Simulation summary

formula; space group; method; volume [Å³/atom]; expt.
GaAl2; C2/m, #12; PBE; 17.2; -
monoclinic Ga2S3; Cc; PBE; 23.0; volume 21.34 Å³/atom (294 K, diffraction)